DFT results

According to r2SCAN, cubic CuIrY2 [Fm-3m] has a mean atomic volume of 20 Å³ per atom.
According to r2SCAN, orthorhombic ordered Ba0.5Sr1.5Pb [Pmc21] has a mean atomic volume of 41 Å³ per atom.
According to r2SCAN, orthorhombic Ga3NiBa [Cmcm] has a mean atomic volume of 21 Å³ per atom.
According to r²SCAN+rVV10, monoclinic C12H12CoO6 [P21/c] has a mean atomic volume of 9 Å³ per atom.
According to r2SCAN, tetragonal PbSrBr2F2 [P4mm] has a mean atomic volume of 22 Å³ per atom.
According to r²SCAN+rVV10, orthorhombic Bi3Pd2Ba2 [Cmcm] has a mean atomic volume of 29 Å³ per atom.
According to r2SCAN, orthorhombic Cu4SrSi2 [Cmmm] has a mean atomic volume of 16 Å³ per atom.
According to r2SCAN, Sr3Pt2Sn7 [Cmmm] has a mean atomic volume of 27 Å³ per atom.
At the r²SCAN+U+rVV10 level, monoclinic Fe2Ag2Cl7 [P21] shows a mean atomic volume of 24 Å³ per atom.
At the r²SCAN+rVV10 level, tetragonal Au2AgSiTe4 [I-42m] shows a mean atomic volume of 29 Å³ per atom.
At the r2SCAN level, monoclinic MoV6 [C2/m] shows a mean atomic volume of 14 Å³ per atom.
At the r²SCAN+U+rVV10 level, monoclinic CoK2Cl4 [P21/c] shows a mean atomic volume of 27 Å³ per atom. In experiments on it, the volume is 28.35 Å³/atom (diffraction).
At the r2SCAN level, monoclinic Ni5P [C2/m] shows a mean atomic volume of 10 Å³ per atom.
According to r2SCAN, orthorhombic Zn5Ni4Y2 [Fmmm] has a mean atomic volume of 16 Å³ per atom.
At the r2SCAN level, monoclinic Pu3SrTl2O12 [C2/m] shows a mean atomic volume of 17 Å³ per atom.
According to r²SCAN+rVV10, hexagonal ordered W0.25Mo0.75Se0.5S1.5 [P-6m2] has a mean atomic volume of 19 Å³ per atom.
At the r2SCAN level, triclinic Pt7RhNi4 [P-1] shows a mean atomic volume of 14 Å³ per atom.
According to r²SCAN+rVV10, Sn4SeBr6 [Cm] has a mean atomic volume of 31 Å³ per atom.
At the r2SCAN level, tetragonal ZnPd9Y2 [P4/mmm] shows a mean atomic volume of 16 Å³ per atom.
At the r2SCAN level, monoclinic Mn8Nb3Ti [Cm] shows a mean atomic volume of 15 Å³ per atom.
According to r²SCAN+rVV10, rhombohedral AmKRb2Cl6 [R-3m] has a mean atomic volume of 36 Å³ per atom.
At the r²SCAN+rVV10 level, monoclinic PdBa2P [P21/m] shows a mean atomic volume of 30 Å³ per atom.
At the r2SCAN level, tetragonal AlZnAg2S4 [I-4] shows a mean atomic volume of 21 Å³ per atom.
At the r2SCAN level, orthorhombic MgYO [Cmce] shows a mean atomic volume of 21 Å³ per atom.